crystal & space group & case & measured & method & remark & highest zone-center phonon [cm-1] \\
\hline
breithauptite (NiSb) & P6$_{3}$/mmc & at 20 GPa & - & GGA-PBEsol & without LO-TO splitting & 342 \\
Al1 Cu1 Rh1 & F$\bar{4}$3m & - & - & GGA-PBEsol & without LO-TO splitting & 285 \\
C1 Hf2 N2 Ti1 & P$\bar{3}$m1 & - & - & r²SCAN & without LO-TO splitting & 639 \\
Al2 Au1 Co1 & Fm$\bar{3}$m & - & - & PET-OMat-S (machine-learned potential) & without LO-TO splitting & 276 \\
Ag1 Al2 Cu1 & Fm$\bar{3}$m & - & - & LDA & without LO-TO splitting & 245 \\
Mg3Sb2 & P-3m1 & - & - & GGA-PBEsol & without LO-TO splitting & 246 \\
Al2PAs & R-3m & - & - & GFN1-xTB (tight binding) & without LO-TO splitting & 273 \\
LaAg & Pm-3m & on the lattice of ScAg & - & r²SCAN & without LO-TO splitting & 182 \\
CsCl-type LiAg & - & - & - & r²SCAN & without LO-TO splitting & 322 \\
hcp Cd & - & - & - & GGA-PBEsol & without LO-TO splitting & 115 \\
alpha-GeTe & - & - & highest zone-centre phonon = 123 cm⁻¹ (Raman) & PET-OMAD-S (machine-learned potential) & without LO-TO splitting & 109 \\
half-Heusler TaFeSb & F-43m & - & - & LDA & without LO-TO splitting & 284 \\
zinc blende BeSe & F$\bar{4}$3m & - & BeSe (F-43m): highest zone-centre phonon = 501 cm⁻¹ (film, Raman scattering) & LDA & without LO-TO splitting & 523 \\
delafossite YCuO$_{2}$ & R$\bar{3}$m & - & - & PET-OMAD-S (machine-learned potential) & without LO-TO splitting & 670 \\
C1 Hf2 N2 Nb1 & P$\bar{3}$m1 & - & - & GGA-PBEsol & without LO-TO splitting & 647 \\
ordered AlP$_{0.5}$Sb$_{0.5}$ & R3m & - & - & PET-OMAD-S (machine-learned potential) & without LO-TO splitting & 409 \\
rock-salt SrSe & Fm-3m & - & zone-centre TO phonon = 141 cm⁻¹ & GGA-PBEsol & without LO-TO splitting & 137 \\
wurtzite AlN & P63mc & at 4 GPa & AlN (F-43m): highest zone-centre phonon = 646 cm⁻¹ (film, infrared spectroscopic ellipsometry) & GGA-PBEsol & without LO-TO splitting & 733 \\
Ag1 Cd1 & Pm$\bar{3}$m & - & - & GGA-PBEsol & without LO-TO splitting & 139 \\
rock salt SrO & Fm$\bar{3}$m & - & highest zone-centre phonon = 227 cm⁻¹ (infrared dielectric response) & GGA-PBE & without LO-TO splitting & 191 \\
rock salt KBr & - & - & KBr (Fm-3m): highest zone-centre phonon = 115 cm⁻¹ (film, far-infrared transmission) & GGA-PBEsol & without LO-TO splitting & 115 \\
Co1 Cu2 Ti1 & P4mm & - & - & GGA-PBEsol & without LO-TO splitting & 294 \\
As2 B3 Sb1 & I$\bar{4}$m2 & - & - & GGA-PBEsol & without LO-TO splitting & 687 \\
Cd1 Pb3 Te4 & R$\bar{3}$m & - & - & PET-OMAD-S (machine-learned potential) & without LO-TO splitting & 118 \\